{"compound": "Ge", "space_group": "P43212", "method": "hybrid DFT (HSE06)", "calculated smallest direct gap [eV]": 1.018}
{"compound": "Cu3AgNb4O12", "space_group": "No. 1", "system": "pressure: 2.5 GPa", "method": "hybrid DFT (HSE06)", "calculated smallest direct gap [eV]": 2.056}
{"compound": "LiYRhSb", "space_group": "No. 216", "method": "hybrid DFT (HSE06)", "calculated smallest direct gap [eV]": 1.337, "hole mass (harmonic mean over directions) [m_e]": 0.240}
{"compound": "LaLuK2F8", "space_group": "No. 123", "method": "hybrid DFT (HSE06)", "calculated smallest direct gap [eV]": 8.694}
{"compound": "lithium persulfide", "space_group": "No. 194", "system": "ε_biax = +1.5% in the (0001) plane", "method": "MN15", "calculated smallest direct gap [eV]": 4.549}
{"compound": "SnPb2TeO4Br2", "space_group": "No. 38", "system": "ε_biax = -1.2% in the (100) plane", "method": "hybrid DFT (HSE06)", "calculated smallest direct gap [eV]": 2.467, "hole mass (harmonic mean over directions) [m_e]": 1.061, "energy relative to the unstrained cell [meV/atom]": 1.748, "mean in-plane stress, positive in tension [GPa]": -1.164}
{"compound": "CsCuF6", "space_group": "R-3", "system": "+0.5% biaxial strain in the (10-10) plane", "method": "r²SCAN+SOC", "calculated smallest direct gap [eV]": 1.355}
{"compound": "3R-copper gallium oxide", "method": "SOGGA11", "calculated smallest direct gap [eV]": 1.641, "lab value": "CuGaO2 (Pna21): band gap 1.47 eV (powder, diffuse reflectance absorption edge)"}
{"compound": "Mg3Hg2STe4", "space_group": "No. 160", "system": "[1-100] axis strained uniaxially by +3%", "method": "SOGGA11-X", "calculated smallest direct gap [eV]": 2.802}
{"compound": "La4PdO7", "space_group": "C2/m", "system": "+1% uniaxial strain along [001], other dimensions held", "method": "DFT (PBEsol)", "calculated smallest direct gap [eV]": 0.820}
{"compound": "NaNbTe2", "space_group": "No. 187", "method": "vdW-DF-cx", "calculated smallest direct gap [eV]": 0.931}
{"compound": "CrCdO6I", "space_group": "No. 163", "system": "AFM, alternating (0001) planes", "method": "hybrid DFT (HSE06)", "calculated smallest direct gap [eV]": 3.140, "largest spin moment on one atom [μB]": 2.841}
{"compound": "tetrafluoromethane phase II", "method": "DD-RSH-CAM", "calculated smallest direct gap [eV]": 18.03}
{"compound": "Cu2C2N2SeO", "space_group": "No. 156", "method": "r²SCAN50", "calculated smallest direct gap [eV]": 3.554}
{"compound": "Pb3Te2Br2", "space_group": "No. 12", "method": "DFT (PBEsol)", "calculated smallest direct gap [eV]": 1.024}
{"compound": "Pb2SeTe", "space_group": "No. 31", "method": "GW (G0W0 from HSE06)", "calculated smallest direct gap [eV]": 0.994, "lab value": "PbSe0.5Te0.5 (alloy, Fm-3m): band gap 0.3 eV (300 K, optical gap)"}